DFT-PBE run on InBiAsSb [R3m], (11-20) slab, 8.2 Å slab finished: calculated bandgap energy = 0.0 eV
DFT-PBE run on AlGa2Sb3 [Imm2], (0 1 0) slab, 19.5 Å slab (remark: doubtful: it includes the strain energy of another functional's geometry) finished: surface energy = 0.5 J/m²
DFT-PBE run on MoB2 [P63/mmc], (10-10) surface, 10.1 Å film finished: density of states within about 0.2 eV of the Fermi energy = 0.304 states/eV per atom
DFT (LDA) run on Al3PN2 [Cmc21], (110) surface, 10.1 Å film finished: IP = 5.8 eV
DFT-PBE run on LiKF2 [I-42d] finished: static dielectric constant ε0 = 8
DFT-PBE run on GeSiCSn [P3m1], (11-20) surface, 3.7 Å film (remark: doubtful: it includes the strain energy of another functional's geometry) finished: surface energy = 0.7 J/m²
DFT-PBE run on NiFe7B4 [Amm2] finished: E_f = -0.3 eV atom⁻¹
WC run on Nb (niobium) finished: density of states within about 0.2 eV of the Fermi energy = 1.536 states/eV per atom, mean Fermi speed = 5.571 10⁵ m/s
DFT (LDA) run on AlGaAs2 [Pmn2_1], (1 1 0) slab, 3.6 Å slab (remark: doubtful: it includes the strain energy of another functional's geometry) finished: surface energy = 1.1 J/m²
DFT-PBE run on NiPtTi2Si2 [Pmc2_1] finished: lowest zone-centre optic mode frequency (negative when imaginary) = 94.77 1/cm
DFT (LDA) run on wurtzite zinc sulfide finished: cell volume per atom = 19 Å3/atom [experimental value: volume 19.81 Å³/atom (diffraction)]
DFT (r2SCAN) run on SnSi4Ge5 [Cm], Sn(Si)^{×} defect (site 4 of 4), 30-site supercell, all Δμ = 0 relative to the elemental phases finished: energy of formation = 0.2 eV
DFT-PBE run on Pt [Fm-3m], (001) surface, 9.9 Å film finished: work function φ = 5.7 eV [experimental value: Pt (Fm-3m): work function 5.65 eV (thermionic)]
DFT (r2SCAN) run on SrLi2GeS4 [I-42m], Cl(S) defect, doped with 25% chlorine and biaxially strained by +0.8% in the (001) plane (remark: doubtful: it relaxed to a cell whose proportions differ from the given one's by over 8%) finished: total spin magnetic moment of the cell = 1 μ_B, largest single-site spin moment (m_max) = 0.194 μ_B
PET-MAD-S 1.6+D3(BJ) (machine-learned potential) run on Sc3Al2N5 [I4/mmm] finished: cell volume per atom = 10 Å3/atom
DFT-PBEsol run on Pt3Ag2 [C2/m], (001) surface, 13.5 Å film finished: density of states within about 0.2 eV of the Fermi energy = 0.869 states/eV per atom
DFT-PBE run on L12 Pt3Mn, Au(Mn) defect, sublattice concentration 1/8 finished: density of states within about 0.4 eV of the Fermi energy = 0.878 states/eV per atom, spin polarization P close to the Fermi level = 23.48 %, total spin magnetic moment of the cell = 29.41 μ_B, largest single-site spin moment (m_max) = 3.798 μ_B
hybrid DFT (HSE06) run on Ga2NAs, (11-20) thin film, ~7 Å thick, indexed on the ordered crystal's axes, outermost As replaced by P finished: IP = 5.5 eV
mBJ run on Lu3InAl4O12 [R3] finished: calculated bandgap energy = 5.2 eV
PBE+D3(BJ) run on In2TeSe [R3m], freestanding sheet, 1 layer thick finished: mean nearest-neighbour distance = 2.747 Å, z_max − z_min of the atomic positions = 5.485 Å, unit-cell parameter a = 4.156 Å
DFT-PBE run on CuAu-ordered GaInSb2, v(In)^{×} defect, 32-site supercell, all Δμ = 0 relative to the elemental phases finished: energy of formation = 2.2 eV
PBE+D3(BJ) run on Sn2S3Se [C2/m], freestanding sheet, 2 layers thick finished: IP = 6.1 eV
DFT (LDA) run on Mo2W [I4/mmm] finished: density of states within about 0.2 eV of the Fermi energy = 0.575 states/eV per atom, mean Fermi speed = 7.066 10⁵ m/s
DFT (r2SCAN) run on YRh2 [Fd-3m], neutral Y vacancy, 24-atom cell, Rh-rich (remark: doubtful: it includes the strain energy of another functional's geometry) finished: energy of formation = 0.4 eV